Calculated properties

Formula  Space group  Case  Functional  Result  measured
LiMnO₂ (lithium manganese(III) oxide)  Pmmn  +0.5% biaxial strain parallel to (010)  r²SCAN  largest on-site spin moment 3.607 Bohr magnetons; energy relative to the unstrained structure 0.384 meV per atom; average in-plane normal stress (+ tensile, − compressive) 1.540 GPa  unstrained LiMnO2 (Pmmn): ordered moment = 3.69 μB (for Mn, 11 K, neutron powder diffraction)
potassium sodium lead nitride (KNaPbN₂)  P4̄m2  ε_[110] = +1.5%, uniaxial  PBE  longitudinal stress in uniaxial tension (+) or compression (−) 1.386 GPa  -
baddeleyite-type TiO2  P21/c  -1.6% biaxial strain in the (001) plane  PBEsol  volume 9.4 Å^3/atom  unstrained TiO2 (P21/c): volume = 8.68 Å³/atom (diffraction)
CaSi₂ (calcium disilicide)  P4₃32  -  PET-OMat-S (machine-learned potential)  speed of sound (longitudinal, polycrystalline) 5.909 km/s; transverse sound velocity vt of the polycrystalline aggregate 2.462 km/s; Debye temperature derived from elastic moduli 297.6 K  -